Mn2 Sc1 Si2 [I4/mmm], in the ErMn$_{2}$Si$_{2}$ lattice by r²SCAN (remark: doubtful; without LO-TO splitting) → ω$_{max}$(Γ) 386 cm-1
S5 Se1 Sn2 Zr1 [P3m1] by PET-OMat-S+D3(BJ) (machine-learned potential) (remark: without LO-TO splitting) → ω$_{max}$(Γ) 350 cm-1
Lu1 O3 Y1 [P2$_{1}$/m] by GGA-PBEsol (remark: without LO-TO splitting) → ω$_{max}$(Γ) 632 cm-1
Hf2 S2 Se4 Sn1 [P3m1] by rVV10 (remark: without LO-TO splitting) → ω$_{max}$(Γ) 307 cm-1
In1 O3 Sb1 [R3m] by DFT-LDA (remark: without LO-TO splitting) → ω$_{max}$(Γ) 673 cm-1
Ru2 V1 Zn1 [P4/mmm], uniaxial ε_[110] = -1.5%, ε$_{⊥}$ = 0 by HSE (remark: without LO-TO splitting) → ω$_{max}$(Γ) 305 cm-1
Cd2 S1 Se2 Sn1 [P3m1] by r²SCAN (remark: without LO-TO splitting) → ω$_{max}$(Γ) 213 cm-1
ordered In$_{2}$Sb$_{0.5}$P$_{0.5}$Bi [I-4], under biaxial strain of +1% in the (001) plane by MACE-MPA-0 (machine-learned potential) (remark: without LO-TO splitting) → ω$_{max}$(Γ) 266 cm-1
ScInTeS5 [P1] by HSE (remark: without LO-TO splitting) → ω$_{max}$(Γ) 391 cm-1
Ag2 Al3 Sc1 [P6/mmm] by GGA-PBEsol (remark: without LO-TO splitting) → ω$_{max}$(Γ) 470 cm-1
Cl2 F2 V1 [P2/c], external pressure of 3 GPa by rVV10 (remark: without LO-TO splitting) → ω$_{max}$(Γ) 591 cm-1
HfZrCrMo3 [R3m] by r²SCAN (remark: without LO-TO splitting) → ω$_{max}$(Γ) 332 cm-1
As1 In1 S4 [I-4] by r²SCAN (remark: without LO-TO splitting) → ω$_{max}$(Γ) 411 cm-1
CBrN [Pmmn] by PET-OMat-S+D3(BJ) (machine-learned potential) (remark: without LO-TO splitting) → ω$_{max}$(Γ) 2220 cm-1; vs observed: highest zone-centre phonon 2190 cm⁻¹ (polycrystal, 78 K, Raman)
Nb1 Ru4 Sc1 [F-43m] by r²SCAN (remark: without LO-TO splitting) → ω$_{max}$(Γ) 297 cm-1
InBr (indium(I) bromide) [Fm-3m] by vdW-DF3-opt1 (remark: without LO-TO splitting) → ω$_{max}$(Γ) 61 cm-1
ordered Cd$_{0.125}$Hg$_{0.375}$Zn$_{0.5}$Se [P3m1] by Stillinger-Weber (force field) (remark: without LO-TO splitting) → ω$_{max}$(Γ) 321 cm-1
Li1 S2 Sm1 [R-3m], sheared by +2.25% between the [0001] and [11-20] axes by GGA-PBEsol (remark: without LO-TO splitting) → ω$_{max}$(Γ) 267 cm-1
H6 Mg2 Sr1 [P4/mmm], external pressure of 4 GPa by HSE (remark: without LO-TO splitting) → ω$_{max}$(Γ) 1968 cm-1
Bi1 O6 Pb1 Pt1 [P312], biaxially strained by +2.4% in the (0001) plane, cell otherwise fixed by SevenNet-0 (machine-learned potential) (remark: without LO-TO splitting) → ω$_{max}$(Γ) 503 cm-1
Hf1 Pt1 Ru4 [F-43m] by GGA-PBEsol (remark: without LO-TO splitting) → ω$_{max}$(Γ) 330 cm-1
scheelite-type hafnium germanate by GGA-PBEsol (remark: without LO-TO splitting) → ω$_{max}$(Γ) 770 cm-1
Ga3P2Sb [Imm2] by GGA-PBEsol (remark: without LO-TO splitting) → ω$_{max}$(Γ) 364 cm-1; vs observed: Ga3P2Sb (alloy, F-43m): highest zone-centre phonon 335 cm⁻¹ (film, Raman scattering)
ordered NaIn$_{0.5}$Ga$_{0.5}$H$_{2}$ [Amm2], uniaxially strained by +0.8% along [001] by GGA-PBEsol (remark: without LO-TO splitting) → ω$_{max}$(Γ) 1614 cm-1